DFT results

When Zr10KO2N9 (R-3m, #166) is calculated with r²SCAN, the cell volume per atom is 12.4 Å³ per atom.
When AlBeMgSi2P5 (P1, #1) is calculated with HSE, the cell volume per atom is 19.1 Å³ per atom.
When Co2Fe3TiN (P4/mmm, #123) is calculated with r²SCAN, the cell volume per atom is 11.3 Å³ per atom.
We ran r²SCAN on V2SiSe2 (P-3m1, #164) (treated as non-magnetic) and found that its cell volume per atom is 18.5 Å³ per atom.
We ran r2SCAN+rVV10 on Sr12Ca4BiAs3Te10 (Pm) and found that its cell volume per atom is 35.5 Å³ per atom.
When ZnGeP2 (P-4m2) is calculated with r²SCAN, the cell volume per atom is 19.9 Å³ per atom. Experiment gives ZnGeP2 (I-42d) a volume of 20.05 Å³/atom (diffraction).
We ran r2SCAN+rVV10 on CHP (R3m, #160) and found that its cell volume per atom is 11.2 Å³ per atom.
We ran r2SCAN+U on NiZnBa2O5 (P-62m, #189) and found that its cell volume per atom is 14.8 Å³ per atom.